face-centered cubic platinum / AM05 / D(E) averaged from about 0.2 eV below to about 0.2 eV above E_F 1.761 states/eV per atom / mean magnitude of the group velocity on the Fermi surface 4.366 10⁵ m/s / Hill shear modulus 74.69 GPa / polycrystalline Young's modulus (Hill) 206.5 GPa / C11 367.4 GPa / C12 255.9 GPa; vs experimental value: shear modulus 61 GPa (polycrystal, 291 K, pure, cast), Young's modulus 170 GPa (fcc), C11 347 GPa (cubic, single crystal, 298 K), C12 254 GPa (extrapolated to 0 K)
SnB2VO6 in R-3, -1.6% axial strain in the [0001] direction / SevenNet-l3i5 (machine-learned potential) / E_strained − E_unstrained 0.629 meV/atom / uniaxial normal stress (compression negative) -1.136 GPa
ordered SnCdS1.5Se0.5 in Pmm2 / MACE-MPA-0 (machine-learned potential) (remark: without LO-TO splitting) / top zone-centre optical mode 225 cm⁻¹
GePb5C5Sn in Pmm2 / GGA-PBEsol / volume per atom 20 Å^3/atom
Sr3NiN2O in P4/mmm / r²SCAN / unit cell dimension a 3.780 Å / unit-cell parameter c 8.805 Å / mass density 4.826 g/cc / nearest-neighbor distance averaged over all atoms 2.215 Å / shortest center-to-vertex distance in the N coordination polyhedron 1.748 Å / d_max from N to its first coordination shell 1.748 Å
Sc3PtMn2 in P4/mmm / r²SCAN / mass density 6.520 g/cc / nearest-neighbor distance averaged over all atoms 2.876 Å / unit cell dimension a 3.366 Å / unit-cell parameter c 9.885 Å / average nearest-neighbor distance at the 8-coordinate Mn site 2.919 Å
A15 V3Au / LAK / D(E) averaged from about 0.2 eV below to about 0.2 eV above E_F 1.442 states/eV per atom
ordered PbS0.4Se0.2Te0.4 in R-3m / HSE / theoretical lowest direct bandgap 0.983 eV
Sc4CoRu3C8 in I-42m, at a pressure of 6 GPa / PET-OMAD-S (machine-learned potential) / volume per atom 11 Å^3/atom
zinc oxide in P3m1, -2.4% axial strain in the [11-20] direction / GGA-PBEsol / theoretical lowest direct bandgap 0.567 eV; vs experimental value: unstrained ZnO (P63mc): band gap 3.37 eV (300 K)
TaMo3Se7Te in P3m1 / r2SCAN+D3(BJ) / mass density 7.420 g/cc / nearest-neighbor distance averaged over all atoms 2.561 Å / unit cell dimension a 3.371 Å / unit-cell parameter c 26.13 Å / average nearest-neighbor distance at the 6-coordinate Ta site 2.575 Å
Zr3W3C5 in Cm / r²SCAN / shortest center-to-vertex distance in the C coordination polyhedron 2.046 Å / d_max from C to its first coordination shell 2.362 Å